Computed values

compound  space group  system  method  ΔG<sub>pbx</sub> (pH 7, 1.23 V) [eV/atom]  atomic fraction lost to dissolution or gas evolution at pH 7 and 1.23 V (excluding O and H) [%]  Pilling–Bedworth ratio for the O-containing solids formed at pH 7 and 1.23 V
monoclinic FeO  C2/c  pH: 7  a Pourbaix diagram (r2SCAN+U, with tabulated energies of ions and oxides)  0.62  0.00  1.2
cubic La<sub>2</sub>Zr<sub>2</sub>O<sub>7</sub>  Fd-3m  pH: 7  a Pourbaix diagram (r2SCAN, with tabulated energies of ions and oxides)  0.11  50  0.4